Within LDA (VWN), LuAuO₂ (R-3m) is found to have a theoretical smallest direct gap of 2.484 eV.

Within HSE06+D3(BJ), tantalum disulfide (R-3m) is found to have a lowest optical phonon at the zone centre (negative if imaginary) of 240.2 cm⁻¹.

MgLa₂Y (P4mm) (biaxial ε_∥ = -1.6%, (001) plane) was studied in SCAN, where its density of states within about 0.2 eV of the Fermi level equals 1.235 states/eV per atom, its mean Fermi velocity equals 2.971 10⁵ m/s, its energy relative to the unstrained cell equals 1.451 meV/atom and its mean in-plane stress, positive in tension equals -0.416 GPa.

Within N12, NiAlGe (F-43m) (12 GPa) is found to have a lowest optical phonon at the zone centre (negative if imaginary) of 253.1 cm⁻¹.

Within GGA-PBEsol, TaSnSi₂CGe₃ (Cm) is found to have a lowest optical phonon at the zone centre (negative if imaginary) of 40.26 cm⁻¹.

Within rev-vdW-DF2, RaSnF₆ (R-3) (remark: doubtful: it includes the strain energy of another functional's geometry) is found to have a formation energy of -3.2 eV per atom.

Sr₂MgCu (P4mm) was studied in HSE, where its lowest optical phonon at the zone centre (negative if imaginary) equals 54.58 cm⁻¹.

cubic CaZrF6 (Fm-3m) was studied in r²SCAN (remark: without LO-TO splitting), where its highest zone-center phonon equals 629 cm⁻¹. As measured, CaZrF6 (Fm-3m) has a highest zone-centre phonon of 637 cm⁻¹ (powder, 295 K, micro-Raman).

SrZn₄Si₃ (P4/mmm) was studied in HSE, where its theoretical band gap equals 0.0 eV.

Within r²SCAN, AlB₂N₃ (P6₃mc) (biaxial ε_∥ = -0.5%, (0001) plane) (remark: without LO-TO splitting) is found to have a highest zone-center phonon of 1261 cm⁻¹.

Within GGA-PBEsol, CoIr₃Sb₄S₄ (R3) is found to have a lowest optical phonon at the zone centre (negative if imaginary) of 103.8 cm⁻¹.

Within WC, TiFeCoGa (F-43m) (lattice fixed to that of TiFeCoAl) is found to have a density of states within about 0.2 eV of the Fermi level of 0.199 states/eV per atom, a mean Fermi velocity of 2.261 10⁵ m/s and a largest spin moment on one atom of 0.000 μB.

Within HISS, Y₂C₃N₆ (C2/m) is found to have a lowest optical phonon at the zone centre (negative if imaginary) of 113.3 cm⁻¹.

Ga5InN6 (P3m1) was studied in HSE, where its theoretical band gap equals 1.9 eV.

CsIn₂ (Imma) was studied in AM05, where its density of states within about 0.2 eV of the Fermi level equals 0.805 states/eV per atom.

Within DFT-LDA, Ni₄Sn₅Ge₃ (P-43m) (+2.4% uniaxial deformation along [001]) (remark: doubtful) is found to have a density of states within about 0.4 eV of the Fermi level of 0.365 states/eV per atom.

MgLaAgGe₂ (F222) was studied in r²SCAN, where its volume equals 22 Å³ per atom.

VMo₇ (P4/mmm) was studied in r²SCAN, where its density of states within about 0.2 eV of the Fermi level equals 0.536 states/eV per atom.

Within RPA@r2SCAN, TiMo₂VSi₄ (Pmm2) is found to have a formation energy of -0.3 eV per atom.

GaAl₇N₄Sb₄ (R3m) was studied in r²SCAN, where its theoretical band gap equals 0.0 eV.

La₃As₂Bi (P-3m1) was studied in HSE, where its lowest optical phonon at the zone centre (negative if imaginary) equals 69.27 cm⁻¹.

YAlIn₂N₄ (P-42m) was studied in optB86b-vdW, where its electron effective mass equals 0.18 electron masses.

titanium trisulfide (Cmcm) (biaxial ε_∥ = +1.5%, (010) plane) was studied in PET-MAD-S 1.6+D3(BJ) (machine-learned potential) (remark: without LO-TO splitting), where its highest zone-center phonon equals 573 cm⁻¹. As measured, unstrained TiS3 (P21/m) has a highest zone-centre phonon of 559 cm⁻¹ (298 K, Ag mode, Raman).

Within MACE-MPA-0 (machine-learned potential), Mo₂Co₃Ag (P-6m2) (lattice fixed to that of Mo₂Co₃Ni) is found to have a lowest optical phonon at the zone centre (negative if imaginary) of 60.91 cm⁻¹.

Within optB88-vdW, TaIr (Cmcm) is found to have a density of states within about 0.2 eV of the Fermi level of 0.627 states/eV per atom and a mean Fermi velocity of 4.123 10⁵ m/s.

zinc-blende CdS (F-43m) was studied in TPSS, where its volume equals 26 Å³ per atom. In the lab, it shows a volume of 24.81 Å³/atom (diffraction).

Within GGA-PBEsol, DyY₂Si₆ (R-3m) is found to have a volume of 18 Å³ per atom.

Within rigid-ion Morse (force field), NaCl-type strontium oxide ((001) in-plane biaxial strain of +1.6%, no out-of-plane cell relaxation) is found to have an energy relative to the unstrained cell of 5.060 meV/atom and a mean in-plane stress, positive in tension of 2.829 GPa.

Within r²SCAN, Hf₂RhCu₃ (P4mm) (4 GPa) is found to have a lattice constant a of 3.292 Å, a lattice constant c of 8.219 Å, a density of 12.13 g/cm³, a mean distance to the nearest neighbour of 2.662 Å, a shortest distance from Cu to its first shell of neighbours of 2.628 Å and a longest distance from Cu to its first shell of neighbours of 2.850 Å.

RuRh₂Pt (P4/mmm) was studied in PBEsol+DMFT, where its theoretical band gap equals 0.0 eV.

Within GGA-PBEsol, SnSiO₄ (Cmmm) (biaxial ε_∥ = +3%, (010) plane) is found to have a volume of 10 Å³ per atom.

zinc (R-3m) was studied in GGA-PBEsol, where its density of states within about 0.2 eV of the Fermi level equals 0.283 states/eV per atom, its mean Fermi velocity equals 13.09 10⁵ m/s, its Drude plasma energy (mean over directions) equals 10.21 eV, its Drude plasma energy (in the basal plane) equals 9.889 eV, its Drude plasma energy (along c) equals 10.82 eV and its resistivity times mean free path, ρλ (mean over directions) equals 6.987 10⁻¹⁶ Ω m². As measured, Zn (P63/mmc) has a plasma energy of 10 eV.